Computed values

Formula  Symmetry  Theory  Atomic volume [Å3/atom]  experiment
BaSO4  Pnma  hybrid DFT (HSE06)  14.7  volume 14.44 Å³/atom (diffraction)
Cs$_{5}$TlTe$_{2}$S  Pm  optB86b-vdW  44.0  -
LiAgIn$_{2}$Se$_{4}$ (lithium silver indium selenide)  I$\bar{4}$  DFT (r2SCAN)  27.2  -
Zn$_{2}$Hf$_{3}$Ta$_{2}$O$_{13}$ (zinc hafnium tantalum oxide)  P$\bar{1}$  hybrid DFT (HSE06)  14.2  -
NiIBr  I4/m  r2SCAN+rVV10  27.8  -
Fe3(PO4)2F2  C2  r2SCAN+U  12.0  -
GeTc$_{2}$O$_{6}$  P$\bar{3}$1m  DFT (r2SCAN)  9.9  -
Mo(OH)$_{3}$·H$_{2}$O  Pc  r2SCAN+U+rVV10  8.1  -